First-principles data

trigonal N2 Sb1 U2 (space group P-3m1, trigonal), (11-20)-oriented surface, film thickness 5.7 Å / rev-vdW-DF2+SOC (remark: doubtful: the cells may be in different spin or electronic states, so their differences needn't come from the stated change) / highest spin moment of any atom: 1.090 μB / highest atom-resolved orbital moment m_L in absolute value: 1.482 μB
Cs4IrO4 (space group C2/m), (010) surface, 6.7 Å film / GGA-PBEsol / highest spin moment of any atom: 1.085 μB
tetragonal hafnium zirconium oxide (Hf3ZrO8) (space group I-42m, tetragonal), Nb_{Hf} center (site 2 of 2), 1-in-12 replacement / HSE (remark: doubtful: differences from other cells or methods may come from unequal k-meshes, smearings or other settings) / highest spin moment of any atom: 0.571 μB
tetragonal Ge2 N4 Si1 (space group I41/amd, tetragonal), Ga_{Ge} center, 1-in-8 replacement / mBJ / highest spin moment of any atom: 0.124 μB
tetragonal Ca6 O4 S4 V1 (space group I4/mmm, tetragonal) / HSE / highest spin moment of any atom: 1.026 μB
rhombohedral Cu1 Ni2 O6 Te1 (space group R3, rhombohedral) / HSE (remark: doubtful) / highest spin moment of any atom: 1.705 μB
tetragonal lanthanum iron aluminum oxide (La2FeAlO6) (space group I4/m, tetragonal), (100)-oriented surface, film thickness 5.4 Å / GGA-PBEsol (remark: not the ground state; doubtful: the result may have an error that comes from the set-up or the analysis) / highest spin moment of any atom: 3.638 μB
tetragonal C4 Co1 N6 (space group P42/mnm, tetragonal) / HSE / highest spin moment of any atom: 2.697 μB / median photon energy hν for optical transitions: 10.62 eV; vs expt.: C4 Co1 N6 (Pnnm): ordered moment = 2.67 μB (for Co, neutron powder diffraction)
K2Pd2CoS4 (space group Fmmm), (110) surface, 5.3 Å film / r²SCAN / highest spin moment of any atom: 1.816 μB
orthorhombic rubidium cobalt selenide (Rb2CoSe2) (space group Ibam, orthorhombic) / r²SCAN+rVV10 (remark: not the ground state) / highest spin moment of any atom: 2.457 μB
MgVO3 (space group Cmcm) / LDA / highest spin moment of any atom: 1.102 μB
Ga5AlNP5 (space group Pm), neutral Ga vacancy (site 5 of 5), 24-atom cell / GGA-PBEsol / highest spin moment of any atom: 0.193 μB
cubic rubidium rhenium iodide (Rb2ReI6) (space group Fm-3m, cubic) / r²SCAN (remark: not the ground state) / highest spin moment of any atom: 2.335 μB
monoclinic B1 C15 K16 (space group P2, monoclinic) / r²SCAN+rVV10 / highest spin moment of any atom: 0.166 μB
Br2 Se1 Sr2, Te_{Br} center in a sheet, 1-in-14 replacement / LDA (remark: doubtful: differences from other cells or methods may come from unequal k-meshes, smearings or other settings) / highest spin moment of any atom: 0.320 μB
orthorhombic silver iron tin sulfide (Ag2FeSnS4) (space group Pmn21, orthorhombic) / r²SCAN (remark: not the ground state) / highest spin moment of any atom: 3.326 μB
rhombohedral francium ruthenium fluoride (FrRuF6) (space group R-3m, rhombohedral), (11-20)-oriented surface, film thickness 12.2 Å / HLE17 / highest spin moment of any atom: 2.210 μB
trigonal barium cobalt oxide (BaCoO2) (space group P3121, trigonal), (10-10)-oriented surface, film thickness 6.6 Å / GAM / highest spin moment of any atom: 2.438 μB
trigonal Fe1 I1 Na1 O6 (space group P312, trigonal), (11-20)-oriented surface, film thickness 5.0 Å / r²SCAN / highest spin moment of any atom: 2.824 μB
tetragonal rubidium thallium iron oxide (Rb2TlFeO4) (space group I-4, tetragonal) / PBEsol+U (remark: not the ground state) / highest spin moment of any atom: 4.071 μB
EuCrO4 (space group I41/amd), (110) surface, 7.7 Å film / GGA-PBEsol / highest spin moment of any atom: 6.436 μB
orthorhombic Cu1 O3 Si1 (space group Pmma, orthorhombic) / HSE06+D3(BJ) (remark: not the ground state) / highest spin moment of any atom: 0.752 μB
Na2Li2IrO4 (space group C2/m), (001) surface, 6.0 Å film / r²SCAN / highest spin moment of any atom: 0.539 μB
cubic europium hafnium oxide (Eu2Hf2O7) (space group Fd-3m, cubic) / HSEsol / highest spin moment of any atom: 5.976 μB
monoclinic sodium manganese oxide (NaMn3O6) (space group C2/m, monoclinic), (100)-oriented surface, film thickness 9.4 Å / r²SCAN / highest spin moment of any atom: 3.626 μB
orthorhombic thallium iron bromide (TlFeBr4) (space group Pnna, orthorhombic) / HISS (remark: not the ground state) / highest spin moment of any atom: 4.080 μB
trigonal vanadium chloride (VCl3) (space group P-31m, trigonal) / optB86b-vdW+U / highest spin moment of any atom: 1.928 μB
gamma-Ni2SiO4 / TASK / highest spin moment of any atom: 1.724 μB; vs expt.: Ni2SiO4 (Pnma): ordered moment = 2.08 μB (for Ni, the larger of two sites' moments, at 2 K, by neutron diffraction, on a powder)
CsInVCl6 (space group P312) / r²SCAN (remark: not the ground state) / highest spin moment of any atom: 2.574 μB
orthorhombic francium thallium iodide (FrTl3I4) (space group Cmmm, orthorhombic), Tl_{I}× center (next to 1 Fr and 5 Tl), 32 atoms/cell / r²SCAN (remark: doubtful) / highest spin moment of any atom: 0.541 μB
ScMnO3 (space group P21/c) / r²SCAN (remark: not the ground state) / highest spin moment of any atom: 3.441 μB; vs expt.: ScMnO3 (hexagonal, P63cm): ordered moment = 4 μB (for Mn, 4.2 K, approximate)
rhombohedral bismuth iron aluminum oxide (Bi2FeAlO6) (space group R-3, rhombohedral) / TASK (remark: not the ground state) / highest spin moment of any atom: 4.239 μB